Calculated properties

[DFT (r2SCAN)] ordered Sr0.5Ca0.5O2 (space group C2, monoclinic), +3% biaxial strain in the (001) plane: average volume per atom = 14 Å3/atom
[DFT (PBEsol)] dinickel silicide (space group Fm-3m, cubic): average volume per atom = 12 Å3/atom [experiment: Ni2Si (P63/mmc): volume = 10.22 Å³/atom (diffraction)]
[AM05] SrPb5Te6 (space group C2/m): average volume per atom = 34 Å3/atom
[DFT (r2SCAN)] InGa2AlAs4 (space group P-42m): average volume per atom = 24 Å3/atom
[DFT (r2SCAN)] pyrite-type SiN2, -2% uniaxial strain along [111]: average volume per atom = 7 Å3/atom
[DFT (r2SCAN)] V2MoCr (space group Fm-3m, cubic), +0.75% uniaxial strain along [110]: average volume per atom = 13 Å3/atom
[DFT (r2SCAN)] In3Ga3Sb2P4 (space group Cm, monoclinic): average volume per atom = 26 Å3/atom
[PBEsol+D3] Ca2Zn3STe4 (space group R3m, rhombohedral): average volume per atom = 31 Å3/atom
[hybrid DFT (HSE06)] Zn5S2Se2Te (space group R3m), +3% biaxial strain in the (10-10) plane: average volume per atom = 24 Å3/atom
[HSE06+D3] copper(I) dicyanamide (space group Cmcm, orthorhombic), -2% biaxial strain in the (001) plane: average volume per atom = 14 Å3/atom
[DFT (PBEsol)] KI2 (space group C2/m, monoclinic): average volume per atom = 46 Å3/atom
[DFT (r2SCAN)] Li2AgCu2 (space group I4/mmm, tetragonal): average volume per atom = 13 Å3/atom
[DFT (PBEsol)] TaW2Mo (space group F-43m, cubic): average volume per atom = 16 Å3/atom
[MACE-MPA-0 (machine-learned potential)] ScZn3 (space group P6_3/mmc, hexagonal): average volume per atom = 17 Å3/atom
[r²SCAN+rVV10] Si3O4 (space group P2_1/c, monoclinic): average volume per atom = 10 Å3/atom
[hybrid DFT (HSE06)] molybdenum diphosphide (space group C2/m, monoclinic): average volume per atom = 14 Å3/atom